DFT results

Within PET-OMat-S (machine-learned potential), PtPdGe2 in #31 is found to have a volume of 17 Å³ per atom.
Within PBE+U+D3(BJ), zinc telluride is found to have a volume of 28 Å³ per atom. Experiment gives it a volume of 28.22 Å³/atom (diffraction).
Within DFT (PBEsol), La2AgCuSb4 in P-4m2 is found to have a volume of 25 Å³ per atom.
Within DFT (LDA), ordered Ba0.5Sr0.5HfO3 in #123 is found to have a volume of 14 Å³ per atom.
ScY2AlO6 in P-6m2 was studied in r²SCAN+D3(BJ), where its volume equals 13 Å³ per atom.
Within DFT (PBE), ordered Ge0.7Sn0.2Si0.1 in #44 is found to have a volume of 26 Å³ per atom.
ZrSi4GeN8 in #82 was studied in GFN1-xTB (tight binding), where its volume equals 11 Å³ per atom.
ordered Mg0.5Cd0.5SnO3 in #146 was studied in RPBE, where its volume equals 13 Å³ per atom.
Within DFT (PBEsol), Sr3SnHfTiO9 in #38 is found to have a volume of 13 Å³ per atom.
ordered Hf0.5Ti0.5O2 in #13 was studied in MACE-MPA-0+D3(BJ) (machine-learned potential) (remark: doubtful: it relaxed to a cell whose proportions differ from the given one's by over 8%), where its volume equals 10 Å³ per atom.
Within DFT (PBE), Mg3ZnS3Te in Amm2 is found to have a volume of 25 Å³ per atom.
MoNi3 in #59 was studied in PET-OMAD-S (machine-learned potential), where its volume equals 11 Å³ per atom. Measurements on MoNi3 (Pmmn) find a volume of 11.90 Å³/atom (diffraction).
Cu3Ti-type Cu3Sn was studied in DFT (LDA), where its volume equals 13 Å³ per atom. Measurements on Cu3Sn (Pmmn) find a volume of 14.05 Å³/atom (diffraction).
tetragonal rutile vanadium dioxide was studied in MACE-MPA-0 (machine-learned potential), where its volume equals 10 Å³ per atom. In the lab, it shows a volume of 9.77 Å³/atom (diffraction).
antifluorite lithium sulphide in #225 was studied in DFT (PBEsol), where its volume equals 15 Å³ per atom. As measured, Li2S (Fm-3m) has a volume of 15.62 Å³/atom (diffraction).
ordered InTe0.25Se0.25S0.5 in #8 was studied in PBE+D3(BJ), where its volume equals 30 Å³ per atom.
Within DFT (PBEsol), ramsdellite MnO2 in Pnma (remark: not the ground state) is found to have a volume of 10 Å³ per atom. When it is measured, the volume is 9.96 Å³/atom (diffraction).
Within DFT (PBE), Hf4Ta2In5 in #15 is found to have a volume of 22 Å³ per atom.
ZnSnPAs in #9 was studied in DFT (PBE), where its volume equals 25 Å³ per atom.
Within EAM (force field), L10 AuAg in #123 is found to have a volume of 17 Å³ per atom.
Within DFT (PBE), WMoN2 in P3m1 is found to have a volume of 12 Å³ per atom.
Within SCAN, LiY3S3Se2 in #189 is found to have a volume of 34 Å³ per atom.
Within SevenNet-0 (machine-learned potential), Rb4F2BrCl in #83 is found to have a volume of 31 Å³ per atom.
Within SevenNet-l3i5 (machine-learned potential), tricobalt boride in #62 is found to have a volume of 9 Å³ per atom. Measurements on Co3B (Pnma) find a volume of 9.54 Å³/atom (diffraction).
MgZn3S4 in P3m1 was studied in DFT (PBEsol), where its volume equals 20 Å³ per atom.
Within SevenNet-0 (machine-learned potential), tin(II) sulfide in #62 is found to have a volume of 26 Å³ per atom. When SnS (Pnma) is measured, the volume is 24.19 Å³/atom (diffraction).
Within PET-MAD-S 1.6 (machine-learned potential), ThRh2Si2 in #139 is found to have a volume of 17 Å³ per atom.
Within PET-OMat-S (machine-learned potential), delafossite PtCoO2 is found to have a volume of 10 Å³ per atom.
ordered Si0.375Ge0.625 in #1 was studied in GFN1-xTB (tight binding), where its volume equals 22 Å³ per atom.
Within PW91, zinc-blende InSb in F-43m is found to have a volume of 36 Å³ per atom. In the lab, it shows a volume of 33.85 Å³/atom (diffraction).
In4Ga4As4BiSb3 in #160 was studied in DFT (LDA), where its volume equals 28 Å³ per atom.
TiSiN2O in #9 was studied in MACE-MPA-0 (machine-learned potential), where its volume equals 14 Å³ per atom.